Calculated properties

[HSE06] LaTaN2O [Pmc21], (010) surface, 11.3 Å film: IP = 5.56 eV
[r2SCAN+D4] chalcopyrite CuBS₂: calculated largest E_g near the Fermi energy = 1.947 eV, calculated HOMO-LUMO energy gap ΔE_HL = 1.947 eV [measured: band gap = 3.61 eV (powder, UV-Vis diffuse reflectance)]
[r2SCAN+rVV10] ordered W₀.₂₅Mo₀.₇₅S₀.₂₅Se₁.₇₅ [Pm, No. 6], v_Mo[0] (site 2 of 3), 24-atom supercell: average nearest-neighbor outward relaxation at the defect site = 0.025 Å, largest host-atom relaxation distance = 0.467 Å
[N12] InGaNAs (110) [Pmc2₁, No. 26], film 9.9 angstroms in thickness (remark: doubtful: it includes the strain energy of another functional's geometry): surface energy = 0.53 J m⁻²
[r2SCAN+rVV10] ordered In₀.₇₅Ga₀.₂₅Se₀.₅S₀.₅ [Pm, No. 6], P_S (site 1 of 4), on 1 of 8 sublattice sites: ΔE_sub = 1.95 eV
[PET-OMat-S (machine-learned potential)] Ta₂MoAlN₂ [P2₁/m, No. 11], v_Mo[0], relative to the pure elements, supercell of 24 atoms: formation energy E_f = 2.03 eV
[HSE06] Ag4Al3GaTe8 [P1]: calculated density = 5.463 g cm⁻³, average distance from each atom to its closest neighbor = 2.673 Å, lattice constant a = 7.568 Å, unit cell dimension b = 8.411 Å, cell parameter along the c axis = 8.397 Å, average bond length from Ga to its 4 closest atoms = 2.645 Å
[HSE06] LaGa3 [C2/m], Zn substituting for Ga (site 3 of 3), 1 in 24 (remark: doubtful: it includes the strain energy of another functional's geometry): ΔE_sub = 0.03 eV
[PBEsol] CsHS2O7 [P-1], P substituting for O (site 7 of 7), 1 in 28: total magnetization of the cell = 1 Bohr magnetons, maximum site-projected spin moment = 0.431 Bohr magnetons
[HSE06] alpha-copper(II) orthovanadate, Bi_Cu (4-fold site), on 1 of 6 sublattice sites: calculated HOMO-LUMO energy gap ΔE_HL = 0.236 eV, total magnetization of the cell = 4 Bohr magnetons, maximum site-projected spin moment = 0.750 Bohr magnetons
[r2SCAN] Hf₃NbCN₂ (100) [I4mm, No. 107], film 6.7 angstroms in thickness: surface energy = 1.70 J m⁻²
[r2SCAN] manganese dioxide [Fd3̄m, No. 227], v_Mn[0], in the oxygen-rich limit, using a cell of 24 atoms (remark: not the ground state): formation energy E_f = 3.86 eV
[r2SCAN+D3(BJ)] Hf₂ZrS₄Se₂ [Cm, No. 8]: directionally averaged hole effective mass (harmonic mean) = 0.365 m_e
[HSE06] PbSnPo₂ (112̄0) [R3̄m, No. 166], film 6.9 angstroms in thickness: calculated VBM–CBM gap = 0.00 eV
[r2SCAN] InGa₂PAs₂ [P3m1, No. 156], v_As[0] (next to 4 In), 36-atom supercell: average nearest-neighbor outward relaxation at the defect site = -0.368 Å, largest host-atom relaxation distance = 0.380 Å
[PBEsol] MgLa₂Ir₃Ge₄ [C222, No. 21]: average DOS within approximately ±0.4 eV of the Fermi level = 0.581 states/eV per atom